DFT results

* TlCa2AsTe4 (Cm): r2SCAN+rVV10 computed E_gap 0.87 eV
* PbReO4I (Pmn21, No. 31): HSE06 computed E_gap 2.96 eV
* Cs2PtI6 (Fm-3m): HSE06 computed E_gap 1.33 eV; vs lab value: optical gap 1.3 eV (powder, UV-vis-NIR with integrating sphere)
* ScOCl (Cmcm, No. 63): r2SCAN+rVV10 computed E_gap 4.77 eV
* Cs2BiH (Pnma, No. 62): r²SCAN computed E_gap 1.12 eV
* K2SiTe3 (P-1, No. 2): G0W0 with spin-orbit coupling computed E_gap 2.63 eV
* SrIBr (Pbcm, No. 57): HSE06 computed E_gap 4.82 eV; vs lab value: SrIBr (Pnma): optical gap 5.7 eV (78 K)
* delafossite CuTaN2: HSE06 computed E_gap 1.51 eV; vs lab value: optical gap 1.5 eV (powder, diffuse reflectance)